Simulation summary

crystal & space group & case & expt. & method & remark & result \\
\hline
L12 Pd3Fe & Pm-3m, No. 221 & (110) plane strained biaxially by +4.5% & unstrained Pd3Fe (Cu3Au type (L1_2), Pm-3m): saturation moment per atom 0.975 μB & DFT-LDA & - & total magnetic moment per atom 1.0 μB/atom \\
Pb3CdTe4 & Pmm2, No. 25 & - & - & HSE & - & isotropic aggregate V_S 1.581 km s⁻¹; θ_D from elastic constants 161.6 K \\
V4As2CN & P-3m1, No. 164 & - & - & HSE & - & density of states N(E) averaged over approximately E_F ± 0.2 eV 0.446 states/eV per atom \\
ordered In0.5Ga0.5Te & P3m1, No. 156 & - & - & r²SCAN & - & calculated E_gap 0.6 eV \\
Te & P3121 & - & - & HSE & - & lowest ω_opt(Γ) (< 0 if imaginary) 82.97 cm^-1 \\
zincblende magnesium telluride & - & -2% axial strain in the [110] direction & unstrained MgTe (F-43m): band gap 3.6 eV & DSH & - & calculated lowest direct band-gap energy E_dir 3.647 eV \\
MoZrN & Pmn2_1, No. 31 & - & - & GGA-PBEsol & - & lowest ω_opt(Γ) (< 0 if imaginary) 127.5 cm^-1; electron-phonon interaction constant lambda 0.504; mean free path l_e of conduction electrons at 300 K 3.992 nm \\
Co5Nb & F-43m, No. 216 & pressurized to 6 GPa & - & PBEsol+SOC & - & density of states N(E) averaged over approximately E_F ± 0.2 eV 1.628 states/eV per atom; largest atomic spin magnetic moment 1.559 Bohr magnetons; largest single-atom μ_orb (magnitude) 0.087 Bohr magnetons \\
BaCaCdS3 & Cmcm & - & - & r²SCAN & - & harmonic mean of the directional hole effective masses 0.704 mₑ; maximum zone-centre phonon frequency ω_max of the modelled cell 307.8 cm^-1 \\
AuY2O2 & I4/mmm, No. 139 & - & - & optB88-vdW & - & volume per atom 18 Å3/atom \\
RuBaAs & P4/nmm, No. 129 & - & - & r²SCAN & - & enthalpy of formation -0.8 eV per atom \\
ordered HgS0.75Se0.25 & P3m1, No. 156 & - & - & r²SCAN & - & lowest ω_opt(Γ) (< 0 if imaginary) 17.99 cm^-1 \\
AlPt2MgCd & I-4m2, No. 119 & - & - & r²SCAN & without LO-TO splitting & highest-frequency Γ mode without LO–TO splitting 397 cm^-1 \\
antifluorite dilithium oxide & - & +1% axial strain in the [001] direction & - & GGA-PBEsol & - & strain energy E_s 0.334 meV atom⁻¹; axial stress under uniaxial loading (tensile positive) 2.038 GPa \\
CdAg2O4 & I4_1/a, No. 88 & - & - & r²SCAN & - & electron effective mass m* 2.50 mₑ \\
Y2La2GePTe2 & P2/m, No. 10 & - & - & optPBE-vdW & - & density of states N(E) averaged over approximately E_F ± 0.4 eV 0.331 states/eV per atom; energy of mixing ΔE_mix (reference states: La4GePTe2 and Y4GePTe2, both in space group P2/m) 24.71 meV atom⁻¹ \\